Crystal	Symmetry	System	Method	Remark	Result	expt.
tetragonal Ba₂O₆SnZr	P4/mmm	optimized at 8 GPa from an Amm2 starting geometry	HSE06@PBE	-	calculated smallest direct gap 6.077 eV	BaZr0.5Sn0.5O3 (alloy, Pm-3m) at ambient pressure: band gap 4.2 eV (UV-vis diffuse reflectance at room temperature)
Hf4Nb	P-3m1	at 1.5 GPa	DFT-LDA	-	a 3.124 angstrom; c 23.73 angstrom; mass density 13.36 g/cm^3; mean nearest-neighbor separation 2.940 angstrom; min. Nb–1NN distance 2.673 angstrom; largest Nb–ligand distance in the first coordination shell 3.124 angstrom	-
In5AlSb6	P3m1	-	PET-OMAD-S (machine-learned potential)	without LO-TO splitting	maximum zone-center phonon frequency (no LO-TO splitting) 306 cm⁻¹	-
orthorhombic ordered Sn₀.₅Si₀.₅O₂	Pmn2₁	+1.2% (001) biaxial strain	PET-MAD-S 1.6 (machine-learned potential)	-	mean atomic volume 10.0 Å^3/atom	-
orthorhombic ordered Mg₀.₂₅Zn₀.₇₅O	Pmm2	under uniaxial strain of -0.8% in the [100] direction	PET-OMat-S+D3(BJ) (machine-learned potential)	-	E_strain 0.276 meV per atom; uniaxial tensile stress (negative in compression) -0.931 GPa	-
Ga2AlAs3	P3m1	+1.6% biaxial strain in the (0001) plane	GW (G0W0@PBE)	-	calculated smallest direct gap 0.858 eV	-
tetragonal HfO₆Pb₂Ti	P4mm	ε = +1% along [001], all other strain components zero	DFT (PBE)	-	calculated smallest direct gap 2.786 eV	-
ZrWS3Se	P3m1	-	GFN1-xTB (tight binding)	doubtful: it relaxed to a cell whose proportions differ from the given one's by over 8%; without LO-TO splitting	maximum zone-center phonon frequency (no LO-TO splitting) 378 cm⁻¹	-